DFT results

| crystal | symmetry | functional | result | experiment |
|---|---|---|---|---|
| monoclinic ordered Ge0.5Si0.5O2 | #4 | HSE06 hybrid DFT | theoretical Eg^dir 6.23 eV | - |
| orthorhombic VAl3O6 | #33 | HSE06 hybrid DFT | theoretical Eg^dir 3.38 eV | - |
| monoclinic HfC2N4 | #14 | r2SCAN meta-GGA | theoretical Eg^dir 2.87 eV | - |
| tetragonal ordered GeSe1.5S0.5 | #137 | HSE06 hybrid DFT | theoretical Eg^dir 1.53 eV | - |
| CaCdO2 | I41/amd | HSE06 hybrid DFT | theoretical Eg^dir 3.51 eV; theoretical energy gap including spin-orbit interaction 2.52 eV | Cd0.5Ca0.5O (alloy, Fm-3m): optical gap 2.83 eV |
| orthorhombic InZn2PN4 | #31 | HSE06 hybrid DFT | theoretical Eg^dir 2.85 eV; ρ 6.00 g/cm^3; energy relative to competing phases -4 meV per atom | - |
| rhombohedral BaBON | #161 | HSE06 hybrid DFT | theoretical Eg^dir 4.13 eV; theoretical energy gap including spin-orbit interaction 4.11 eV; ρ 4.79 g/cm^3; energy relative to competing phases 37 meV per atom | - |
| SrAlTaO5 | C2/c | HSE06 hybrid DFT | theoretical Eg^dir 5.63 eV; theoretical energy gap including spin-orbit interaction 5.47 eV | - |